Calculated properties

Calculations on InSbTe4 (Cmmm) with PBEsol yield a formation enthalpy of 0.2 eV/atom.
With PBE, we obtain for Cu6InAuS4 (R-3) (remark: doubtful) a D(E) averaged from about 0.4 eV below to about 0.4 eV above EF of 0.191 states/eV per atom.
Calculations on Pb2HfTiO6 (Fm-3m) with PBE+U yield a mh* (harmonic average over directions) of 0.480 m_e.
With HSE06, we obtain for SrMg2N2 (P-3m1) a calculated minimum direct band gap of 2.760 eV.
Calculations on Y6InAlN8 (C2/m) with r2SCAN yield a mh* (harmonic average over directions) of 0.695 m_e.
With PET-OMat-S (machine-learned potential), we obtain for Sc5In2N7 (R-3m) a lowest q = 0 optical phonon frequency ν_opt (minus sign if imaginary) of 68.42 cm-1.
When Zn2InFeO5 (P63/mmc) is measured, a = 3.309, c = 22.57 Å ((1,2)-type). With PBE+U, we obtain for Zn2InFeO5 (P6_3/mmc) a unit cell dimension a of 3.365 Å and a lattice parameter c of 22.85 Å.
As measured, ZrGeO4 (I41/a) has a volume of 10.41 Å³/atom (diffraction). With PBEsol, we obtain for ZrGeO4 (P-4m2) an atomic volume of 11 Å³/atom.
With HSE06@PBE, we obtain for SnGeSi6O16 (C2) (+2% biaxial strain in the (010) plane, other dimensions held) a calculated minimum direct band gap of 5.831 eV.
Calculations on Mg3Cd3Zn2O8 (Pmm2) (+3% biaxial strain in the (001) plane) with PBE yield a CBM effective mass of 0.18 m_e.
Calculations on Mo3IrO8 (R-3) (-1.6% biaxial strain in the (0001) plane) with PBE yield a D(E) averaged from about 0.4 eV below to about 0.4 eV above EF of 0.364 states/eV per atom, an electron spin polarization in an energy window around EF of 41.21 %, a maximum site-projected spin moment of 0.886 μB, a strain energy per atom of 8.784 meV atom⁻¹ and a half-trace of the in-plane stress tensor (compression negative) of -8.683 GPa.
Calculations on rutile SnO2 (P42/mnm) (+1% biaxial strain in the (001) plane) with PBE yield a strain energy per atom of 1.780 meV atom⁻¹ and a half-trace of the in-plane stress tensor (compression negative) of 2.517 GPa.